First-principles data

When Mo3WO12 (Cm) (at 6 GPa) is calculated with r2SCAN, the volume is 13.5 Å³/atom.
We ran HSE06 on MgY<sub>3</sub>N (#221) and found that its volume is 23.2 Å³/atom.
We ran MACE-MPA-0 (machine-learned potential) on SrPbZnO2ICl (Cm) and found that its volume is 24.4 Å³/atom.
When NbCrN (P4/nmm) (-2% uniaxial strain along [001]) is calculated with LDA, the volume is 10.6 Å³/atom. When unstrained NbCrN (P4/nmm) is measured, the volume is 11.36 Å³/atom (diffraction).
When LaAgMgIn<sub>4</sub> (#123) is calculated with PBEsol, the volume is 24.6 Å³/atom.
We ran PBEsol on LiYPdPb (#216) and found that its volume is 19.1 Å³/atom.
We ran r2SCAN on ordered In<sub>0.5</sub>Al<sub>0.5</sub>S (#5) (remark: doubtful: this method may have relaxed the cell to another structure than the given one) and found that its volume is 26.5 Å³/atom.
When AgCuAl4 (P3m1) is calculated with r²SCAN+D3(BJ), the volume is 15.1 Å³/atom.
We ran HSE06 on Sr<sub>2</sub>ZnO<sub>3</sub> (#71) and found that its volume is 14.9 Å³/atom.
We ran r²SCAN+D3(BJ) on stannite CuZn<sub>2</sub>InS<sub>4</sub> and found that its volume is 20.1 Å³/atom.
When Cs2Pd2PtSe4 (Fmmm) (+0.75% biaxial strain in the (010) plane) is calculated with MACE-MPA-0 (machine-learned potential), the volume is 30.8 Å³/atom.
When Si<sub>11</sub>C (#156) is calculated with GFN1-xTB (tight binding), the volume is 20.2 Å³/atom.
When SrScGa (#129) is calculated with PBEsol, the volume is 27.7 Å³/atom.
When AlBN<sub>2</sub> (#115) (at 5 GPa) is calculated with r²SCAN-L, the volume is 7.9 Å³/atom.
When Hg<sub>7</sub>Se<sub>3</sub>Te<sub>4</sub> (#160) is calculated with PBEsol, the volume is 32.0 Å³/atom.
When Cu3Au-type Ni<sub>3</sub>Sn (+1.6% strain applied along the [001] axis) is calculated with HISS, the volume is 12.4 Å³/atom. In the lab, unstrained Ni3Sn (Pm-3m) shows a volume of 13.03 Å³/atom (diffraction).
When PTaO<sub>4</sub> (#38) is calculated with PBEsol, the volume is 16.5 Å³/atom.
We ran r²SCAN+rVV10 on Mg6SO3Se2 (P1) (+2% biaxial strain in the (100) plane) and found that its volume is 17.6 Å³/atom.
When AgCuGa2O4 (P-6m2) is calculated with r2SCAN, the volume is 11.4 Å³/atom.
We ran HSE06 on Sr<sub>2</sub>RuCdO<sub>6</sub> (#12) and found that its volume is 13.4 Å³/atom.
We ran PET-OMat-S (machine-learned potential) on Sr<sub>2</sub>Pt<sub>2</sub>In (#71) and found that its volume is 25.8 Å³/atom. When Sr2Pt2In (C2/c) is measured, the volume is 24.86 Å³/atom (diffraction).
When CdSnSe<sub>2</sub> (#12) is calculated with PET-OMAD-S (machine-learned potential), the volume is 24.1 Å³/atom.
When ordered Sc<sub>0.2</sub>In<sub>0.8</sub>N (#119) is calculated with PBEsol, the volume is 15.2 Å³/atom.
We ran HSE06 on Nb<sub>3</sub>Mo<sub>2</sub> (#69) and found that its volume is 16.7 Å³/atom.